Calculated properties

| formula | space group | case | theory | remark | result | measured |
|---|---|---|---|---|---|---|
| ordered Sc3AsTe1.5Se0.5 | C2/m, no. 12 | neutral Se-on-As antisite defect (SeAs), periodic cell with 36 atoms | DFT (PBEsol) | - | density of states within about 0.4 eV of the Fermi level 0.503 states/eV per atom | - |
| La2CaSbN | P4/mmm, no. 123 | neutral interstitial O atom (O(i)), periodic cell with 30 atoms | GAM | - | density of states within about 0.4 eV of the Fermi level 0.928 states/eV per atom | - |
| VAg2BaS4 | I222, no. 23 | - | DFT (PBEsol) | - | density of states within about 0.4 eV of the Fermi level 0.331 states/eV per atom; spin polarisation near the Fermi level 87.48 %; largest spin moment on one atom 0.962 μB | - |
| BiSnSr2O6 | Fm-3m, no. 225 | - | TPSS | - | density of states within about 0.4 eV of the Fermi level 0.107 states/eV per atom | - |
| NiCo2Fe5 | I4/mmm, no. 139 | neutral Fe-on-Ni antisite defect (FeNi), periodic cell with 32 atoms | OFR2 | - | density of states within about 0.4 eV of the Fermi level 0.664 states/eV per atom; spin polarisation near the Fermi level -46.47 %; net spin moment of the cell 71.66 μB; largest spin moment on one atom 2.735 μB | - |
| SnPdLa | Pnma, no. 62 | - | hybrid DFT (HSE06) | - | density of states within about 0.4 eV of the Fermi level 0.570 states/eV per atom | - |
| Pd4ScBa2Sb3 | C222, no. 21 | Sr on the Ba site (SrBa), 1 in every 6 substituted | DFT (r2SCAN) | - | density of states within about 0.4 eV of the Fermi level 0.531 states/eV per atom | - |
| CoSi4 | I4/mmm, no. 139 | Pd on the Co site (PdCo), 1 in every 5 substituted | DFT (PBEsol) | - | density of states within about 0.4 eV of the Fermi level 0.280 states/eV per atom | - |
| Ga9Zn2Ca3 | C2/m, no. 12 | Hg on the Ga site (HgGa) (12-fold site), 1 in every 18 substituted | optB88-vdW | - | density of states within about 0.4 eV of the Fermi level 0.333 states/eV per atom | - |
| Cu2Sb-type manganese aluminum germanide | P4/nmm, no. 129 | - | hybrid DFT (HSE06) | - | density of states within about 0.4 eV of the Fermi level 0.293 states/eV per atom; spin polarisation near the Fermi level -15.71 %; largest spin moment on one atom 3.865 μB | ordered moment 1.7 μB (Cu2Sb type, for Mn, M(I) site) |
| RuAgCo | P2/m, no. 10 | - | DFT (r2SCAN) | - | density of states within about 0.4 eV of the Fermi level 0.837 states/eV per atom; spin polarisation near the Fermi level -18.68 %; largest spin moment on one atom 2.164 μB | - |
| Cr2CuSe4 | Fd-3m, no. 227 | - | DFT (r2SCAN) | - | density of states within about 0.4 eV of the Fermi level 0.303 states/eV per atom; spin polarisation near the Fermi level 49.71 %; largest spin moment on one atom 3.027 μB | ordered moment 2.64 μB (single crystal, for Cr, polarized neutron diffraction) |
| In4HgTe3 | P2/c | neutral In vacancy (next to 2 Hg and 4 Te), 32-atom cell | HSE12 | - | density of states within about 0.4 eV of the Fermi level 0.295 states/eV per atom | - |
| Ni7Mo | Amm2, no. 38 | - | DFT (r2SCAN) | - | density of states within about 0.4 eV of the Fermi level 1.385 states/eV per atom | - |
| Zr10Si7 | P-31m, no. 162 | W on the Zr site (WZr) (site 1 of 3), 1 in every 30 substituted | DFT (PBEsol) | - | density of states within about 0.4 eV of the Fermi level 0.551 states/eV per atom | - |
| Rh5Sc2B2Ge | P4/mbm, no. 127 | Zr on the Sc site (ZrSc), 1 in every 8 substituted | optPBE-vdW | - | density of states within about 0.4 eV of the Fermi level 0.285 states/eV per atom | - |
| V6GeSb | Pm-3 | Si substituting for Sb, 1 in 4 | hybrid DFT (HSE06) | - | density of states within about 0.4 eV of the Fermi level 0.715 states/eV per atom | - |
| Sn4CoSc | Fmmm, no. 69 | Fe on the Co site (FeCo), 1 in every 4 substituted | WC | - | density of states within about 0.4 eV of the Fermi level 0.582 states/eV per atom; spin polarisation near the Fermi level -5.54 %; net spin moment of the cell 0.848 μB; largest spin moment on one atom 1.543 μB | - |
| Hf3Ge2 | P4/mbm, no. 127 | Ag on the Hf site (AgHf) (4-fold site), 1 in every 18 substituted | hybrid DFT (HSE06) | - | density of states within about 0.4 eV of the Fermi level 0.402 states/eV per atom | - |
| AuPd2Ba5 | Fmmm, no. 69 | - | DFT (r2SCAN) | - | density of states within about 0.4 eV of the Fermi level 0.721 states/eV per atom | - |
| Au4ScCa3 | P4/mmm, no. 123 | Ga on the Au site (GaAu) (14-fold site), 1 in every 16 substituted | DFT (r2SCAN) | doubtful | density of states within about 0.4 eV of the Fermi level 0.547 states/eV per atom | - |
| YLu2AlN | P4/mmm | - | DFT (r2SCAN) | - | density of states within about 0.4 eV of the Fermi level 0.390 states/eV per atom; energy of mixing from Y3AlN and Lu3AlN in the Pm-3m structure 6.136 meV/atom | - |
| NiAs-type SnPt | - | Cu on the Sn site (CuSn), 1 in every 16 substituted | hybrid DFT (HSE06) | - | density of states within about 0.4 eV of the Fermi level 0.305 states/eV per atom | - |
| W7Nb | P4/mmm, no. 123 | Mo on the W site (MoW) (site 4 of 4), 1 in every 28 substituted | r²SCAN+SOC | - | density of states within about 0.4 eV of the Fermi level 0.367 states/eV per atom | - |